Simulation summary

Calculations on monoclinic W4ZnMg3N8 [C2/m] with GW (G₀W₀@r²SCAN) yield a calculated band gap of 1.27 eV.

With PET-OMAD-S (machine-learned potential), we obtain for a neutral Ca(Mg) center in hexagonal CuMg2Ca2P3 [P63/mmc] (supercell size: 48 atoms, reference: pure elements) a formation energy of 0.12 eV.

With PBEsol, we obtain for a neutral P(Co) center in tetragonal Co2SrGeP [I4mm] (supercell size: 25 atoms, reference: pure elements) a formation energy of 1.74 eV.

With HSEsol, we obtain for a Li(B) center (site 2 of 4) in orthorhombic B3Si [Imma] (1 in every 48 substituted) a calculated widest gap in the density of states around E_F of 0.280 eV and a calculated occupied-unoccupied gap of 0.109 eV. Measurements on undoped B3Si (Imma) find a band gap of 2.0 eV (diffuse reflectance).

With LDA, we obtain for the (111) face of cubic GaMg3 [Pm-3m] (slab thickness = 5.0 Å) a vacuum work function of 4.10 eV.

Calculations on Hf substituting for Nb in Nb2Cu3Al [P63/mmc] (1 in 12) with HSE06 yield a substitution energy E_sub of -0.35 eV.

Calculations on the (100) face of tetragonal IrTi2Si2 [P4/mbm] (slab thickness = 6.1 Å) with N12 yield a mean density of states in a window of roughly ±0.2 eV centred on E_F of 0.719 states/eV per atom.

Calculations on the (110) face of tetragonal Ni4PtCo4 [I4/mmm] (slab thickness = 5.3 Å) with PET-OMat-S (machine-learned potential) yield a γ_surf of 2.68 J/m².

Calculations on monoclinic PtFe [C2/m] with CHGNet 0.3.0 (machine-learned potential) yield a V/N of 13.7 Å³/atom. When PtFe (P4/mmm) is measured, the volume is 13.80 Å³/atom (diffraction).

Calculations on Cd substituting for In (4-fold site) in Pd3In7 [Im-3m] (1 in 28) with r2SCAN (remark: doubtful) yield a substitution energy E_sub of 0.27 eV.

Calculations on a Se(Zn) center in anti-bixbyite Zn3N2 (1 in every 24 substituted) with HISS yield a calculated widest gap in the density of states around E_F of 1.545 eV and a calculated occupied-unoccupied gap of 1.545 eV. Measurements on Zn3N2 (cubic anti-bixbyite, Ia-3) find an optical gap of 1.31 eV (film, optical transmittance and reflectance).

With PET-MAD-S 1.6 (machine-learned potential), we obtain for Hf substituting for Zr (site 1 of 2) in Zr3MoRu2Si3 [Cm] (1 in 9) a substitution energy E_sub of 0.05 eV.

With rSCAN, we obtain for RbScGaF7 [Amm2] (remark: doubtful: it includes the strain energy of another functional's geometry) an alloy formation enthalpy from the Cmmm parent compounds RbSc2F7 and RbGa2F7 of 10.95 meV per atom.

With HISS, we obtain for the (100) face of tetragonal Al4GaP2As3 [I-4m2] (slab thickness = 7.9 Å) a calculated band gap of 2.18 eV.

With LDA, we obtain for Bi3AsS3 [P21/m] a calculated smallest direct gap of 0.609 eV.

With HSE06, we obtain for a Ca(Sn) center in NiAs-type SnIr (6.25% Ca doping) a mean density of states in a window of roughly ±0.4 eV centred on E_F of 0.316 states/eV per atom.